Simulation summary

* Ta3NbO6 (P-1), -1.2% uniaxial strain along [100]: PET-OMAD-S (machine-learned potential) volume 13.3 Å³ per atom
* Ti3Pt4 (I4/mmm, No. 139): r²SCAN formation energy -0.90 eV per atom
* Tl2HCl (P4/mmm, No. 123): OFR2 volume 27.5 Å³ per atom
* LuOBiS2 (P4/nmm, No. 129): r2SCAN+D3(BJ) hole mass (harmonic mean over directions) 0.144 m_e
* ludlockite PbFe4As10O22: r2SCAN+rVV10 (remark: not the ground state) largest spin moment on one atom 4.084 μB
* R-Nb2O5, -1.2% uniaxial strain along [001]: PET-OMat-S+D3(BJ) (machine-learned potential) volume 14.4 Å³ per atom [expt.: unstrained Nb2O5 (C2/m): volume 14.64 Å³/atom (diffraction)]
* MgRuCo2C (P4/mmm, No. 123), +1.5% biaxial strain in the (001) plane: LDA net magnetic moment 0.10 μB per atom
* SrCuSeF (P4/nmm, No. 129), -1.5% biaxial strain in the (001) plane: PBEsol calculated band gap 1.33 eV [expt.: SrCuSeF (P4/nmm): band gap 2.8 eV (film, UV-vis-NIR optical transmission)]
* CdMnS2 (Cm, No. 8): PBEsol shortest distance from Cd to its first shell of neighbours 2.497 Å, longest distance from Cd to its first shell of neighbours 2.524 Å
* ordered Mg0.5Cd0.5S0.75Se0.25 (Cmm2, No. 35): HSE06 calculated band gap 2.87 eV
* Zr4Se3S (C2): PET-OMat-S (machine-learned potential) bulk modulus 120 GPa
* Li4PbP2 (R-3m, No. 166): MACE-MPA-0 (machine-learned potential) formation energy -0.39 eV per atom